First-principles data

Compound  Symmetry  Case  expt.  Method  Remark  Result
PtIr9W2  P4/mmm  neutral missing platinum atom (v_Pt), relative to the pure elements, supercell of 48 atoms  -  PET-MAD-S 1.6 (machine-learned potential)  -  formation energy E_f 1.4 eV
Ta2TiHfGe2  I4mm  (100) surface plane, slab thickness = 3.8 Å  -  r2SCAN+SOC  -  DOS within ~0.2 eV of EF 1.218 states/eV per atom
Ni7Al3  C2/m  (010) surface, 3.6 Å film  -  r2SCAN+rVV10  -  DOS within ~0.2 eV of EF 1.006 states/eV per atom
CuLa3SiS7  P6_3  selenium substitutional on sulfur (Se_S) (site 3 of 3), 1 of 28 replaced  -  r2SCAN  -  substitution energy E_sub 0.5 eV
Pt4La3Ge2  C2/m  -  -  HSE06  doubtful: it includes the strain energy of another functional's geometry  enthalpy of formation -1.2 eV/atom
Ru7ZnSi8  Cmmm  intermediate pair  -  HSE06  doubtful: it includes the strain energy of another functional's geometry  pair binding energy (negative = bound) -0.228 eV
SrAs3 (strontium triarsenide)  C2/m  -  -  MACE-MPA-0 (machine-learned potential)  -  enthalpy of formation -0.6 eV/atom
Pd3NbMg2  P4/mmm  (101) surface plane, slab thickness = 14.1 Å  -  HSE06  -  electron work function 3.8 eV
LiO2 (lithium superoxide)  P2_1/c  neutral missing oxygen atom (v_O) (3-fold site), supercell of 24 atoms  -  HSE06  doubtful: a missing or small moment may come from starting with too little spin, or none  calculated largest gap near EF 3.357 eV; calculated energy gap between occupied and unoccupied states 1.969 eV
Hg3SeTe2  Imm2  (010) surface plane, slab thickness = 6.8 Å  -  Stillinger-Weber (force field)  -  surface energy per unit area 0.4 J/m²
Fe  -  (0001) film, about 8 Å thick, with Ag for the outermost Fe  -  LDA+SOC  -  DOS within ~0.2 eV of EF 0.924 states/eV per atom; max. atomic spin moment ms 0.505 Bohr magnetons; highest atom-resolved orbital moment mL in absolute value 0.017 Bohr magnetons
NiRu3Mo2  P3m1  (11-20) surface plane, slab thickness = 6.8 Å  -  PBEsol  -  DOS within ~0.2 eV of EF 1.272 states/eV per atom
PdEuKO3  C2/m  hafnium substitutional on europium (Hf_Eu), 1 of 6 replaced  -  PBEsol  -  a-axis lattice constant 12.93 angstrom; b-axis length 3.888 angstrom; cell length c 7.315 angstrom; average distance from the impurity site to the 7 nearest atoms 2.215 angstrom; volumetric strain based on volume per atom -0.952 %
GaAl3As2Sb2  Cm  -  -  LDA  -  volume per atom 25 Å^3/atom
Si11Ge  C2  -  -  r2SCAN  -  enthalpy of formation 0.2 eV/atom
Ti6CoCu5  Cmm2  (010) surface, 12.9 Å film  -  HSE06  -  electron work function 4.3 eV
ZrTl2Br6  C2/m  -  -  ωB97X  -  calculated largest gap near EF 8.331 eV; calculated energy gap between occupied and unoccupied states 8.331 eV
NbBiBa2O6  I4/m  neutral missing oxygen atom (v_O) (4-fold site), supercell of 40 atoms  NbBiBa2O6 (double perovskite, R-3): band gap = 2.8 eV (film, 300 K, UV-vis-NIR absorption)  HISS  -  calculated largest gap near EF 2.206 eV; calculated energy gap between occupied and unoccupied states 2.206 eV
V2SrO5  Pmmn  chromium substitutional on vanadium (Cr_V), 1 of 8 replaced  -  HSE06  -  calculated largest gap near EF 2.682 eV; calculated energy gap between occupied and unoccupied states 2.682 eV; net μ_spin per cell 1 Bohr magnetons; max. atomic spin moment ms 1.644 Bohr magnetons
CuCo5Ti6  Immm  (001) surface plane, slab thickness = 12.5 Å  -  PBEsol  -  electron work function 4.1 eV
Ga4Zr5  P6_3/mcm  sodium substitutional on zirconium (Na_Zr) (14-fold site), 1 of 20 replaced  -  r2SCAN  -  DOS within ~0.4 eV of EF 0.809 states/eV per atom
L12 Co3Ta  -  rhenium substitutional on cobalt (Re_Co), 1 of 24 replaced  -  MACE-MPA-0 (machine-learned potential)  -  substitution energy E_sub 0.8 eV
ZnCd2O3  Imm2  antimony substitutional on cadmium (Sb_Cd), 1 of 10 replaced  -  PBEsol+D3(BJ)  doubtful: it includes the strain energy of another functional's geometry  substitution energy E_sub 0.1 eV
GeS  P3m1  -  GeS (Pnma): volume = 20.48 Å³/atom (diffraction)  r2SCAN+rVV10  doubtful: it relaxed to a cell whose proportions differ from the given one's by over 8%  volume per atom 24 Å^3/atom
SnVHf10Sb4  C2  -  -  r2SCAN+rVV10  -  DOS within ~0.4 eV of EF 0.722 states/eV per atom
PbAgCuTe3  P1  -  -  PBEsol  -  DOS within ~0.4 eV of EF 0.510 states/eV per atom; E_mix (ref. Cu2PbTe3 and Ag2PbTe3, both Imm2) -0.172 meV/atom
MgLaSn  P63/mmc  Bi substituting for Sn, 1 in 12  -  optB88-vdW  doubtful: it includes the strain energy of another functional's geometry  substitution energy E_sub 0.0 eV
Ir3PtGe4  Pm  neutral Pt vacancy, 32-atom cell  -  vdW-DF-C09  -  DOS within ~0.4 eV of EF 0.363 states/eV per atom
Sn2Pb3Se4Te  R3m  -  -  r2SCAN  -  enthalpy of formation -0.5 eV/atom
TiRuAl5  P4/mmm  neutral Ti vacancy, 28-atom cell, from the pure elements  -  LDA  doubtful: it includes the strain energy of another functional's geometry  formation energy E_f 1.7 eV
NiRuW2  -  slab cut parallel to the (100) plane, ~8 Å thick ({110} of the parent tetragonal lattice), outermost Ni replaced by Co  -  HISS  -  electron work function 4.7 eV
BiLuO4  P2_1/c  -  -  SevenNet-0 (machine-learned potential)  -  lowest ω_opt(Γ) (< 0 if imaginary) 48.30 cm⁻¹